Computed values

PBE gives the dhcp Co(0001) surface (slab thickness = 6.0 Å) a work function φ of 5.03 eV. As measured, Co (hcp, P63/mmc) has a work function of 5.1 eV ((0001) face, 300 K, photoemission).

PBEsol predicts that the MoFe₃(0001) surface [P6₃/mmc, no. 194] (slab thickness = 8.1 Å) has a density of electronic states g(E) within roughly 0.2 eV on either side of the Fermi level of 1.105 states/eV per atom, a spin polarization near the Fermi level of -4.85 % and a max. atomic spin moment m_s of 1.388 μ_B.

r2SCAN predicts that Sc₃Al₂N₅ [C2/m, no. 12] has a volume per atom of 10.2 Å3/atom.

LDA gives the NbMo₂(100) surface [Fmmm, no. 69] (slab thickness = 4.8 Å) a computed VBM–CBM gap of 0.00 eV.

rev-vdW-DF2 gives the cubic ScN(001) surface (slab thickness = 4.5 Å) a computed VBM–CBM gap of 0.52 eV. As measured, bulk ScN (Fm-3m) has a band gap of 0.9 eV.

PBE predicts that PdPtPb8 [C222] (remark: doubtful: it includes the strain energy of another functional's geometry) has an E_mix (ref. PtPb₄ and PdPb₄, both Ccce) of 0.374 meV/atom.

r2SCAN predicts that the HfPdSi(001) surface [Pnma, no. 62] (slab thickness = 11.3 Å) has a work function φ of 3.85 eV.

r²SCAN+rVV10 predicts that the chalcopyrite MgSiAs₂(110) surface (slab thickness = 4.2 Å) has a VBM depth below vacuum of 5.64 eV.

PBEsol gives a neutral Ti-on-Si antisite (Ti_Si) (site 6 of 8) in HfTi₂TaSi₈ [Pm, no. 6] (calculated in a cell of 24 atoms) a density of electronic states g(E) within roughly 0.4 eV on either side of the Fermi level of 0.389 states/eV per atom.

LDA predicts that the L12 Fe₃Ge(111) surface (slab thickness = 4.2 Å) (remark: doubtful: it includes the strain energy of another functional's geometry) has a surface energy of 2.08 J m-2.

r2SCAN gives a neutral H interstitial defect (Hᵢ) in CrPb₂O₅ [C2/m, no. 12] (calculated in a cell of 32 atoms) a maximum host-atom displacement of 0.332 Å.

PBEsol gives the θ-Al₂O₃(100) surface [C2/m, no. 12] (slab thickness = 11.6 Å) a computed E_g^dir of 4.287 eV. Experimentally, bulk Al2O3 (α, R-3c) has a band gap of 8.8 eV (direct).

r2SCAN predicts that In₄AlAs₂Sb₃ [R3m, no. 160] (remark: without LO-TO splitting) has a highest optical phonon frequency at Γ of 318 cm^-1.

PBEsol gives the Bh CoPt(112̄0) surface (slab thickness = 6.7 Å) a density of electronic states g(E) within roughly 0.2 eV on either side of the Fermi level of 1.364 states/eV per atom, a spin polarization near the Fermi level of -70.64 % and a max. atomic spin moment m_s of 2.002 μ_B.

EAM (force field) gives L10 PdPt a volume per atom of 14.7 Å3/atom.

PBEsol predicts that the MoPt2-type VNi₂(110) surface (slab thickness = 10.2 Å) has an average nearest-neighbor distance of 2.429 Å, a slab thickness between the outermost nuclei of 8.079 Å and a smallest interatomic separation of 2.411 Å.

PBE gives Mg₄Se₃S [Pm3̄m, no. 221] an average electronic part of the relative permittivity of 6.245.

LDA gives the LaCu₂InO₄(010) surface [C2/m, no. 12] (slab thickness = 5.5 Å) (remark: doubtful: it includes the strain energy of another functional's geometry) a surface energy of 0.87 J m-2.

r²SCAN+rVV10 predicts that a two-dimensional crystal of Ta₂Se₅ [Pmmn, no. 59] (2 ML) has an electron effective mass of 0.37 m_e.

PBE predicts that the Pb₂TeS(112̄0) surface [R3̄m, no. 166] (slab thickness = 4.4 Å) has an average nearest-neighbor distance of 2.816 Å, a slab thickness between the outermost nuclei of 2.383 Å and a smallest interatomic separation of 2.730 Å.

PBE0@PBE gives the Na₂Te(010) surface [Pnma, no. 62] (slab thickness = 9.6 Å) a computed E_g^dir of 3.023 eV.

PBEsol gives the (11-20) surface of CdPbSSe [R3m] (8.1 Å film) a surface energy of 0.38 J m-2.

LDA predicts that the PtCu₂(100) surface [P2₁/m, no. 11] (slab thickness = 8.9 Å) (remark: doubtful: it includes the strain energy of another functional's geometry) has a surface energy of 2.18 J m-2.

PBE+D3(BJ) gives Bi incorporated on the S sublattice (Bi_S) (site 2 of 2) in WSeS [P6̄m2, no. 187] (1 of 12 replaced) a length of lattice vector a of 3.224 Å, a c of 25.36 Å, an average bond length at the dopant site (3 nearest neighbors) of 2.885 Å and a volumetric strain based on volume per atom of 2.255 %.